DFT results

Crystal & Space group & Case & experiment & Theory & Remark & Result \\
\hline
Nb1 Se8 Ta2 W1 & Pmm2 & ε$_{biax}$ = +1.5% in the (010) plane & - & r2SCAN+rVV10 & - & longest distance from Ta to its first shell of neighbours 2.621 Å; strain normal to the (010) plane -0.489 % \\
Co8 Mo1 Nb2 Ta1 & P3m1 & P = 2.5 GPa & - & HISS & doubtful: the cell isn't fully relaxed & calculated band gap 0.00 eV \\
Al3 Cu2 Ni1 & P4/mmm & constrained to the Ru$_{2}$NiAl$_{3}$ lattice & - & DFT (r2SCAN) & - & calculated band gap 0.00 eV \\
Se & R-3m & at 2 GPa & Se (P21/c) at ambient pressure: volume = 30.13 Å³/atom (diffraction) & vdW-DF3-opt1 & - & volume 23.8 Å³/atom \\
Ag5 Sc1 & C2/m & - & - & DFT (PBEsol) & - & volume 17.3 Å³/atom \\
B2 Ga1 In4 P7 & Imm2 & - & - & DFT-LDA & - & calculated smallest direct gap 0.165 eV \\
Ge1 Li1 Rh1 Ti1 & F$\bar{4}$3m & - & - & DFT (PBEsol) & - & lowest optical phonon at the zone centre (negative if imaginary) 201.2 cm⁻¹; mean electronic relative permittivity 19.90; long-wavelength refractive index (mean over directions) 4.461; birefringence (extraordinary less ordinary index) 0.000 \\
Mg5 O1 Se4 & Immm & - & - & MACE-MPA-0 (machine-learned potential) & - & volume 18.6 Å³/atom \\